{"formula": "Li3As", "sg": "P63/mmc", "xc": "DFT-r2SCAN", "electron density-of-states effective mass [mₑ]": 0.49, "electron effective mass in the lightest direction [mₑ]": 0.24, "electron effective mass in the heaviest direction [mₑ]": 0.36, "energy of the next band above the CBM at the same k-point, relative to the CBM [eV]": 4.57, "m*_DOS,h [mₑ]": 1.78, "minimum eigenvalue of the hole effective-mass tensor [mₑ]": 0.74}
{"formula": "TlKCN₂", "sg": "Cm, no. 8", "xc": "DFT-r2SCAN", "ρ [g/cm3]": 5.01, "ΔE vs. competing phases [meV per atom]": 85, "crystal binding energy relative to isolated atoms [eV atom⁻¹]": 4.24}
{"formula": "LiTi2Ru3", "sg": "P-3m1", "xc": "DFT-r2SCAN", "E_form [eV atom⁻¹]": -0.40}
{"formula": "lead hydroxychloride", "sg": "C2/m, no. 12", "xc": "DFT-HSE06", "calculated band gap [eV]": 3.82}
{"formula": "MgAuGa", "sg": "F-43m", "xc": "DFT-r2SCAN", "calculated band gap [eV]": 0.00}
{"formula": "Ga₅Zn₆Ca₃", "sg": "Immm, no. 71", "xc": "PBEsol, quasi-harmonic to first order", "average linear thermal expansion coefficient at 300 K (PBEsol) [×10⁻⁶ K⁻¹]": 21.2, "mode-averaged Grüneisen parameter at 300 K calculated with the PBEsol functional": 1.79, "isochoric thermal pressure coefficient at 300 K calculated with the PBEsol functional [MPa/K]": 3.95}
{"formula": "CuKP₃", "sg": "Cmmm, no. 65", "xc": "DFT-r2SCAN", "calculated band gap [eV]": 0.00}
{"formula": "NaZnP", "sg": "P4/nmm", "xc": "r2SCAN+rVV10", "ρ [g/cm3]": 3.60, "ΔE vs. competing phases [meV per atom]": 13, "crystal binding energy relative to isolated atoms [eV atom⁻¹]": 2.64}
{"formula": "tetragonal lanthanum niobate", "xc": "PBE0", "calculated lowest direct bandgap [eV]": 6.63, "ρ [g/cm3]": 5.81, "expt.": "LaNbO4 (monoclinic fergusonite, C2/c): band gap 4.35 eV (powder, UV-vis diffuse reflectance); LaNbO4 (monoclinic, C2/c): density 5.906 g/cm³ (powder, X-ray density, XRD unit cell)"}
{"formula": "IrZrSi", "sg": "Pnma, no. 62", "xc": "DFT-r2SCAN", "E_form [eV atom⁻¹]": -1.20}
{"formula": "TiAsS", "sg": "Immm, no. 71", "xc": "the learned potential PET-MAD, at its own relaxed structure and not DFT's", "MLIP-relaxed volume [Å3/atom]": 16.97, "E_f (MLIP energies, MLIP-relaxed geometries) [eV atom⁻¹]": -1.084, "ML-potential decomposition energy (negative if stable, all structures relaxed with the same potential) [meV per atom]": 75}
{"formula": "CuSi₂P₃", "sg": "Imm2, no. 44", "xc": "DFT-r2SCAN", "average volume per atom [Å3/atom]": 17.8}
{"formula": "Co₃CrO₈H₄", "sg": "R3m, no. 160", "xc": "r2SCAN+rVV10, at 0 K, by one route", "Psp [μC/cm²]": 27.9}
{"formula": "tellurium dioxide", "sg": "P4̄2₁m, no. 113", "xc": "DFT-r2SCAN", "ρ [g/cm3]": 5.00, "ΔE vs. competing phases [meV per atom]": 6, "crystal binding energy relative to isolated atoms [eV atom⁻¹]": 3.70, "expt.": "TeO2 (P41212): cohesive energy 3.57 eV per atom (heats of formation); TeO2 (phase not stated): density 5.91 g/cm³ (one of two forms listed, form not named)"}
{"formula": "RbScH4", "sg": "P4/mmm", "xc": "DFT-r2SCAN", "magnetic moment per atom [μ_B/atom]": 0.00}
{"formula": "KAuI2", "sg": "C2/m", "xc": "r2SCAN+rVV10", "calculated band gap [eV]": 2.90}
{"formula": "BaHI", "sg": "P-6m2", "xc": "r2SCAN+rVV10", "calculated band gap [eV]": 3.49}
{"formula": "La2YbPd2", "sg": "Cmmm", "xc": "DFT-PBE", "E_form [eV atom⁻¹]": -0.65}
{"formula": "PaNaO₃", "sg": "R3c, no. 161", "xc": "DFT-HSE06", "calculated lowest direct bandgap [eV]": 5.15}
{"formula": "Zn₂Au₂Sb", "sg": "I4/mmm, no. 139", "case": "wavelength: 633, thickness: 10", "xc": "DFT-PBEsol", "volume-normalized absorption cross-section of a small spherical particle in water, averaged over λ = 400–700 nm [μm² per μm³]": 10.9, "volume-normalized absorption cross-section of a small spherical particle in water, averaged over λ = 700–1350 nm [μm² per μm³]": 3.2, "mean interband contribution to Im ε between 800 and 2500 nm": 42.5}
{"formula": "AcLaCs₂O₄", "sg": "P3̄m1, no. 164", "xc": "DFT-r2SCAN", "high-frequency dielectric constant": 3.78, "min. optical phonon freq. [cm-1]": 29, "maximum phonon frequency ω_max [cm-1]": 437}
{"formula": "cubic perovskite TaThN₃", "xc": "r2SCAN, of the electrons alone, at long wavelengths", "refractive index": 4.070, "birefringence Δn": 0.000}
{"formula": "ZnNaAs", "sg": "P4/nmm, no. 129", "xc": "DFT-r2SCAN", "E_form [eV atom⁻¹]": -0.54}
{"formula": "Sn₂AlCuP₄", "sg": "I4̄2m, no. 121", "xc": "DFT-HSE06", "calculated lowest direct bandgap [eV]": 1.28, "ρ [g/cm3]": 4.25, "ΔE vs. competing phases [meV per atom]": 1}
{"formula": "ordered Na₀.₂₅Li₀.₇₅I", "sg": "Pmn2₁, no. 31", "xc": "r2SCAN+rVV10", "average volume per atom [Å3/atom]": 34.6}
{"formula": "BiLaS₂I₂", "sg": "Pmm2, no. 25", "xc": "r2SCAN+D4", "ρ [g/cm3]": 4.85, "ΔE vs. competing phases [meV per atom]": 69}
{"formula": "CsCl-type PdCa", "sg": "Pm3̄m, no. 221", "xc": "DFT-PBE", "ρ [g/cm3]": 5.50, "ΔE vs. competing phases [meV per atom]": -10, "crystal binding energy relative to isolated atoms [eV atom⁻¹]": 3.47, "DOS at the Fermi level [per eV per atom]": 0.37}
{"formula": "V2O5", "sg": "P-1", "xc": "DFT-r2SCAN", "ρ [g/cm3]": 3.35, "crystal binding energy relative to isolated atoms [eV atom⁻¹]": 5.80, "expt.": "V2O5 (Pmmn): cohesive energy 5.56 eV per atom; V2O5 (rhombic, Pmmn): density 3.357 g/cm³ (291 K)"}
{"formula": "Ruddlesden-Popper ZrBa₂S₄", "xc": "r2SCAN, of the electrons alone, at long wavelengths", "birefringence Δn": 0.136, "refractive index": 2.536}
{"formula": "MoCo2Al2Ge3", "sg": "P-1", "xc": "DFT-r2SCAN", "largest atomic magnetic moment [μB]": 0.77, "magnetic polarization J [T]": 0.12, "magnitude of the spin polarisation P at the Fermi energy [%]": 19, "min(E_non-FM) − EFM [meV per magnetic atom]": 9}
{"formula": "Pd₄Th₃", "sg": "R3̄, no. 148", "xc": "r2SCAN+rVV10", "current spin polarization (I_maj − I_min)/(I_maj + I_min) [%]": 0.0, "vF (rms) [10⁵ m/s]": 2.89, "min. plasma freq. over all directions [eV]": 2.33, "ρλ [10⁻¹⁶ Ω m²]": 22.8, "minimum ρλ over the transport axes [10⁻¹⁶ Ω m²]": 17.4, "product of bulk resistivity and mean free path along the least favourable axis [10⁻¹⁶ Ω m²]": 26.9}
{"formula": "LiTh2N3", "sg": "P-3m1", "xc": "DFT-r2SCAN", "ρ [g/cm3]": 8.89, "ΔE vs. competing phases [meV per atom]": 112, "crystal binding energy relative to isolated atoms [eV atom⁻¹]": 6.09}